DFT results

Q: What does HSEsol give for rock-salt PbTe?
A: The computed bandgap is 1.00 eV.
Measurements on it find a band gap of 0.31 eV (direct).

Task: estimate the PBEsol result for NbWMo2S8 in Pmm2 (at 1.5 GPa).
Answer: computed bandgap 0.00 eV

Q: What does PBEsol give for CSi13 in R3?
A: The computed bandgap is 0.59 eV.

Task: estimate the PBEsol result for GaFeO3 in R32 (+2.4% biaxial strain in the (11-20) plane) (remark: not the ground state).
Answer: computed bandgap 0.00 eV
In experiments on unstrained GaFeO3 (Pna21), the band gap is 2.7 eV (approximate value, photocatalyst powder).

Q: What does PBE0@PBE give for GaB5N4P2 in Amm2?
A: The computed bandgap is 1.84 eV.

Task: estimate the HSE06@PBE result for SrAl2HfO6 in Imm2 (-3% uniaxial strain along [100]).
Answer: computed bandgap 5.97 eV

Task: estimate the PBE+D3(BJ) result for AsPN2Cl4 in Cm (+1.5% uniaxial strain along [010]).
Answer: computed bandgap 2.90 eV

Q: What does PBEsol give for seifertite (SiO2) in Pbcn?
A: The computed bandgap is 5.63 eV.
As measured, SiO2 (amorphous) has a band gap of 8.9 eV (approximate).

Q: What does PBE+D3(BJ) give for BiSb3Te6 in R3m (-4.5% biaxial strain in the (0001) plane)?
A: The computed bandgap is 0.00 eV.
Experimentally, unstrained BiSb3Te6 (alloy, R-3m) has a band gap of 0.17 eV (FTIR absorption edge).

Task: estimate the r2SCAN result for a sheet of SnSiSSe3 (-1.2% biaxial strain in its plane).
Answer: computed bandgap 0.24 eV

Q: What does HSE06 give for Ba2BiNbO6 in Fm-3m?
A: The computed bandgap is 3.27 eV.
As measured, Ba2BiNbO6 (double perovskite, R-3) has a band gap of 2.8 eV (film, 300 K, UV-vis-NIR absorption).

Q: What does PBE give for Fe2Co2PtAu3 in P4mm (on the lattice of Fe2Co2PtNi3)?
A: The computed bandgap is 0.00 eV.